At the LDA level, InSb shows a B0 of 46 GPa. Experimentally, InSb (F-43m) has a bulk modulus of 46 GPa (zincblende).

At the r2SCAN level, the (110) facet of orthorhombic BeSiN2 (space group Pna2_1, #33) (remark: may be polar) shows a surface formation energy of 2.73 J/m2.

At the HSE06 level, Sr6GeO8 (space group Fm-3m, #225) shows a calculated bandgap energy of 3.18 eV.

At the r2SCAN level, B2 TiRu (space group Pm-3m, #221) shows a B0 of 230 GPa.

At the r2SCAN level, Zr32C16O12Cl (space group P2/m, #10) (without spin polarization) shows a V/N of 13.4 Å³ per atom.

At the r²SCAN, against HSE06's band edges level, the point defect H_i in Cu2HgSiTe2S2 (space group C2, #5) shows a depth of the donor charge transition level from the CBM of 0.38 eV, a depth of the defect's deepest level from the nearer band edge of 0.38 eV, an acceptor ionization energy of 0.63 eV and a H⁺ interstitial formation energy at the valence band edge of 1.07 eV.

At the r2SCAN level, YNiGa (space group Pnma, #62) shows a density of 6.75 g/cc, a decomposition energy (negative if stable) of -27 meV per atom, an E_coh per atom of 4.53 eV per atom and a DOS(EF) of 0.60 per eV per atom.

According to RPBE, the (103) surface of YNi2Si2 (space group I4/mmm) (remark: on (103), next to Ni, Si and Y) has a final-state energy EFS for H2 dissociation (adjacent fragments, RPBE) of 0.13 eV.

At the an estimate of Ce³⁺'s light (r²SCAN+U ΔSCF and a learned potential's force constants) level, NaYP2O7 (space group P2_1, #4) shows an estimated ΔE_Stokes(Ce³⁺) of 0.25 eV and an est. emission FWHM per band (Ce³⁺ doublet, 300 K) of 203 meV.

According to r2SCAN, the (101) surface of Ti2Ta2Ni2C (space group I-4m2) (remark: on the Ta side of (101), with the saddle 0.85 eV below the gas) has a DFT-r2SCAN reaction barrier for NH3 dissociation starting from the free molecule and clean surface of 0.00 eV.

At the r2SCAN level, the (120) facet of Cs3AuSi4 (space group Pmmn, #59) (remark: may be polar) shows a surface formation energy of 0.29 J/m2.

According to r²SCAN+rVV10, Rb3NaPb4 (space group Cmcm) has a ΔHf of -0.33 eV per atom.